{"compound": "PdCo₅", "space_group": "No. 187", "system": "+2.4% biaxial strain in the (11-20) plane", "method": "PBE", "magnetic moment [μ_B/atom]": 1.46}
{"compound": "rock-salt HfN", "space_group": "Fm-3m", "system": "-2.4% biaxial strain in the (001) plane", "method": "r2SCAN", "average volume per atom [Å³/atom]": 11.1, "lab value": "unstrained HfN (Fm-3m): volume 11.53 Å³/atom (diffraction)"}
{"compound": "Ni₃Sb", "space_group": "No. 194", "system": "+1.5% biaxial strain in the (0001) plane", "method": "LDA", "lowest zone-center optical phonon frequency (negative if imaginary) [1/cm]": 94.81}
{"compound": "wurtzite InP", "space_group": "P63mc", "method": "PBE", "compression modulus [GPa]": 60, "lab value": "InP (F-43m): bulk modulus 71 GPa (from measured elastic constants)"}
{"compound": "Cu2ZrP2", "space_group": "P-3m1", "method": "revPBE", "theoretical energy band gap [eV]": 0.00}
{"compound": "MnNi₂", "space_group": "No. 139", "method": "rev-vdW-DF2", "remark": "not the ground state", "theoretical energy band gap [eV]": 0.00}
{"compound": "CdI2-type hafnium diselenide", "system": "+0.75% shear strain between [11-20] and [0001]", "method": "PBE+D3(BJ)", "mean distance to the closest neighbouring atom [Å]": 2.666, "shortest Hf–X distance (X in the first shell) [Å]": 2.666, "largest Hf–ligand distance in the first coordination shell [Å]": 2.667}
{"compound": "HfZrO₄ (HZO)", "space_group": "No. 15", "method": "LDA", "crystallographic density Dx [g/cm3]": 8.651, "mean distance to the closest neighbouring atom [Å]": 2.051, "unit-cell parameter a [Å]": 7.091, "lattice parameter b [Å]": 20.38, "c-axis lattice parameter [Å]": 5.013, "∠(a, c) of the conventional cell [degrees]": 135.0}
{"compound": "CdZnSnO₄", "space_group": "No. 51", "method": "SevenNet-0 (machine-learned potential)", "average volume per atom [Å³/atom]": 13.4}
{"compound": "Cu2InAlO4", "space_group": "P2/m", "method": "PBEsol", "average electron effective mass [mₑ]": 0.58}
{"compound": "In₃GaN₄", "space_group": "No. 9", "method": "HSE06", "remark": "doubtful: it includes the strain energy of another functional's geometry", "energy relative to the Cm ordering with 42% unlike pairs [meV atom⁻¹]": -7.353}
{"compound": "ScAlN₂", "space_group": "No. 123", "method": "LDA", "ΔEf [eV atom⁻¹]": -1.79}
{"compound": "Sc4C2TeSe", "space_group": "R3m", "method": "PBEsol", "hole effective mass (harmonic mean over directions) [mₑ]": 0.611}
{"compound": "1T-iridium ditelluride", "method": "WC", "remark": "doubtful", "mean Fermi velocity ⟨vF⟩ [10⁵ m/s]": 5.798}
{"compound": "PbZnO2", "space_group": "P4/nmm", "system": "+1% biaxial strain in the (001) plane", "method": "PBE+D3(BJ)", "average volume per atom [Å³/atom]": 18.3}
{"compound": "W₃VS₈", "space_group": "No. 25", "system": "+1.6% uniaxial strain along [100]", "method": "r2SCAN+rVV10", "D(E) averaged from about 0.4 eV below to about 0.4 eV above EF [states/eV per atom]": 0.221}
{"compound": "NaCl-type scandium phosphide", "method": "PBE", "polycrystalline Poisson's ratio ν (Hill average)": 0.233, "polycrystalline longitudinal sound velocity [km/s]": 7.365, "polycrystalline transverse sound velocity [km/s]": 4.346, "ΘD (elastic) [K]": 539.5}
{"compound": "GeSiN₂O", "space_group": "No. 8", "system": "-1.2% uniaxial strain along [001]", "method": "HSE06@PBE", "theoretical energy band gap [eV]": 5.19}
{"compound": "MgCd2SeTe2", "space_group": "P3m1", "method": "PBEsol", "elastic constant C13 [GPa]": 28.24, "elastic constant C33 [GPa]": 66.50, "elastic constant C44 [GPa]": 11.95, "polycrystalline Poisson's ratio ν (Hill average)": 0.349, "polycrystalline longitudinal sound velocity [km/s]": 3.447, "polycrystalline transverse sound velocity [km/s]": 1.658}
{"compound": "TaP (tantalum phosphide)", "space_group": "No. 109", "method": "PBEsol", "unit-cell parameter a [Å]": 3.311, "c-axis lattice parameter [Å]": 11.29, "crystallographic density Dx [g/cm3]": 11.38, "mean distance to the closest neighbouring atom [Å]": 2.511, "lab value": "a = 3.319, c = 11.341 Å (NbAs type), density 11.1 g/cm³"}
{"compound": "Sn₂BiSb₃Te₈", "space_group": "No. 8", "method": "HSE06@PBE", "remark": "doubtful: the step to a band edge, which was taken from another method's bands, may not hold here", "theoretical energy band gap [eV]": 0.29}
{"compound": "Cr2AgTe4", "space_group": "Fd-3m", "method": "vdW-DF-cx", "D(E) averaged from about 0.4 eV below to about 0.4 eV above EF [states/eV per atom]": 0.323, "spin polarisation near the Fermi level [%]": 37.59, "maximum spin magnetic moment on a single atom [μB]": 2.909}
{"compound": "BaMg₂V₂O₈", "space_group": "No. 148", "method": "r2SCAN", "maximum spin magnetic moment on a single atom [μB]": 0.000}
{"compound": "CuGe3SSe3", "space_group": "R3m", "method": "r2SCAN", "D(E) averaged from about 0.2 eV below to about 0.2 eV above EF [states/eV per atom]": 0.432}
{"compound": "2H-molybdenum ditelluride", "space_group": "No. 194", "system": "at 0.5 GPa", "method": "GW (G₀W₀@PBE)", "theoretical energy band gap [eV]": 0.93, "lab value": "MoTe2 (2H, P63/mmc) at ambient pressure: band gap 1.0 eV (indirect, bulk)"}
{"compound": "Nb₂CrCo₃", "space_group": "No. 194", "method": "PBEsol", "unit-cell parameter a [Å]": 4.785, "c-axis lattice parameter [Å]": 7.579, "crystallographic density Dx [g/cm3]": 9.162, "mean distance to the closest neighbouring atom [Å]": 2.476}
{"compound": "Sn₂GeC", "space_group": "No. 25", "method": "MS2", "theoretical energy band gap [eV]": 0.00}
{"compound": "In₂GaAlP₄", "space_group": "No. 8", "system": "on the lattice of In2GaAlAs4", "method": "r2SCAN", "theoretical minimum direct band gap [eV]": 1.046}
{"compound": "Al8P4Sb3As", "space_group": "R3m", "system": "-4.5% biaxial strain in the (0001) plane, other dimensions held", "method": "HSE06", "remark": "doubtful: it includes the strain energy of another functional's geometry", "strain energy [meV atom⁻¹]": 64.14}
{"compound": "NaLiCl₂", "space_group": "No. 123", "method": "WC", "average volume per atom [Å³/atom]": 19.8}
{"compound": "LaHfNO₂", "space_group": "No. 24", "method": "SevenNet-l3i5 (machine-learned potential)", "average volume per atom [Å³/atom]": 14.1}
{"compound": "KBiHf₂O₆", "space_group": "No. 12", "method": "r2SCAN+D3(BJ)", "average electron effective mass [mₑ]": 1.43}